Simulation summary

ZrNbNiP (space group P21/m), (010) slab, slab thickness = 3.6 Å by r2SCAN+rVV10 -> vacuum work function 3.44 eV
hcp ruthenium metal (space group P63/mmc) by r2SCAN -> density of states within about 0.4 eV of the Fermi energy 0.777 states/eV per atom
YZrCu2Ga2 (space group P-6m2), (11-20) slab, slab thickness = 8.5 Å by PBEsol -> density of states within about 0.2 eV of the Fermi energy 0.997 states/eV per atom
TiMo3Se2Te6 (space group P3m1), P on the Te site (site 1 of 6), 1 in every 18 substituted by r2SCAN (remark: doubtful: it includes the strain energy of another functional's geometry) -> ΔE_sub 0.53 eV
RuGa2Al6 (space group P31m), neutral Ru-on-Al antisite (13-fold site), supercell size: 27 atoms by r2SCAN -> density of states within about 0.4 eV of the Fermi energy 0.328 states/eV per atom
Zr2ZnIn (space group I4/mmm) by PET-OMat-S (machine-learned potential) -> volume 20.4 Å³ per atom
Nb2CoSi2 (space group C2/m), (010) slab, slab thickness = 5.5 Å by HSE12s -> density of states within about 0.2 eV of the Fermi energy 0.557 states/eV per atom
CoAgCu (space group C2/m), (100) slab, slab thickness = 11.9 Å by HSE06 -> theoretical VBM–CBM gap 0.00 eV
Ru2GaP (space group P4/mmm), neutral Ga monovacancy, 32 atoms per supercell, pure elements as reference by r2SCAN+SOC (remark: doubtful: it includes the strain energy of another functional's geometry) -> ΔE_f 1.25 eV
Sn3Ge5SeTe7 (space group P1), Al substituting for Ge (site 5 of 5), 1 in 10 by revTPSS (remark: doubtful: it includes the strain energy of another functional's geometry) -> ΔE_sub 0.00 eV
SrNiSO2 (space group Cmcm) by LDA (remark: doubtful: it includes the strain energy of another functional's geometry) -> formation energy per atom -1.58 eV/atom
La2Pt4Ga3Si (space group C222), Ge on the Ga site (5-fold site), 1 in every 9 substituted by optPBE-vdW (remark: doubtful: it includes the strain energy of another functional's geometry) -> ΔE_sub 0.08 eV
Mn2VCo6Ge3 (space group Immm) by r2SCAN -> crystal density 8.704 g/cm^3, mean nearest-neighbour distance 2.451 Å, a-axis lattice constant 4.048 Å, unit cell dimension b 5.694 Å, unit-cell parameter c 12.12 Å, mean separation ⟨d⟩ between manganese and its 8 closest neighbors 2.490 Å
Y6Cu4AgAu (space group I4/mmm) by HSE06 -> theoretical VBM–CBM gap 0.00 eV
LaIn3Bi2 (space group C2/c), (001) surface, 9.2 Å film by WC -> density of states within about 0.2 eV of the Fermi energy 0.388 states/eV per atom
tetragonal SiS2 (space group I-42d) by DD-RSH-CAM -> theoretical VBM–CBM gap 4.86 eV
HfTi2Co2Li3 (space group Ama2) by MACE-MPA-0 (machine-learned potential) -> aggregate shear-wave velocity V_S 1.819 km s⁻¹, Debye temperature from elastic constants 244.1 K
Ti2Pd3 (space group Cmcm), (100) slab, slab thickness = 7.0 Å by r2SCAN -> vacuum work function 4.70 eV
LiHTe (space group Pmc21), (110) surface, 11.2 Å film by LDA -> theoretical VBM–CBM gap 1.97 eV
Pd6ZnBi (space group P4/mmm), Pb substituting for Bi, 1 in 4 by PBEsol -> ΔE_sub 0.15 eV
Ti4ZnInO2 (space group P-6m2), Mn on the Ti site (site 1 of 2), 1 in every 16 substituted by PBEsol -> ΔE_sub 2.05 eV
TiSi2-type RuAl2, (100) slab, slab thickness = 10.6 Å by HSE12 -> theoretical VBM–CBM gap 0.00 eV [expt.: bulk RuAl2 (Fddd): band gap = 0.3 eV (polycrystal, 95% dense, Arrhenius fit of resistivity above 500 K)]
HfBC (space group P-6m2) by HSE06 -> density of states within about 0.4 eV of the Fermi energy 0.272 states/eV per atom
ZrTi4NbN6 (space group P2/m), neutral Nb-on-Ti antisite (site 1 of 2), 24-atom cell, from the pure elements by PET-OMat-S (machine-learned potential) -> ΔE_f 1.54 eV